| Formula | Space group | Case | Method | Remark | Result | observed |
|---|---|---|---|---|---|---|
| CsZn4As3 | P4/mmm | - | DFT (PBEsol) | - | mean density of states in a window of roughly ±0.2 eV centred on EF 0.066 states/eV per atom | - |
| trigonal UBi2O6 | #164 | +0.5% biaxial strain parallel to (0001) | DFT (PBEsol) | - | ε(0) 41.9 | - |
| α-SnO | P4/nmm | +2.4% uniaxial strain along [110], other dimensions held | rVV10 | - | energy difference ΔE with respect to the unstrained lattice 5.129 meV atom⁻¹; applied uniaxial stress (σ > 0 for tension) 3.587 GPa | - |
| cubic VFe2 | #227 | - | DFT (PBEsol) | doubtful | average volume per atom 11.2 Å³ per atom | - |
| MgCdSTe | R3m | - | DFT-LDA | - | hole effective mass (harmonic mean over directions) 0.275 mₑ | - |
| TiTaWCo | F-43m | - | DFT (PBEsol) | without LO-TO splitting | highest-frequency Γ mode without LO–TO splitting 257 cm-1 | - |
| monoclinic SbNO | #9 | - | DFT (PBEsol) | - | hole effective mass (harmonic mean over directions) 2.475 mₑ; shear modulus (VRH average) 9.16 GPa; Young's modulus (Voigt–Reuss–Hill average) 23.71 GPa; νH 0.294; longitudinal acoustic velocity (polycrystalline average) 2.741 km s⁻¹ | - |
| C54 TiSi2 | Fddd | +0.75% shear strain between [100] and [001] | BLYP | - | calculated Eg 0.00 eV | unstrained TiSi2 (Fddd): band gap 0 eV (a metal, no gap) |
| Ir8Ni | I4/mmm | - | GFN1-xTB (tight binding) | - | average volume per atom 15.1 Å³ per atom | - |
| tetragonal BeCaO2 | #122 | +1% biaxial strain parallel to (001) | DFT (PBEsol) | - | average volume per atom 10.1 Å³ per atom | - |
| hexagonal MnFeGe | #194 | at p = 3 GPa | PBEsol+SOC | - | mean density of states in a window of roughly ±0.2 eV centred on EF 0.744 states/eV per atom; maximum local spin moment 2.232 μ_B; maximum absolute m_orb over all atomic sites 0.017 μ_B | - |
| Ge2SeTe | Pmn21 | -1.2% biaxial strain in the (010) plane | evGW0@r2SCAN | - | calculated direct gap Eg,dir 0.913 eV | - |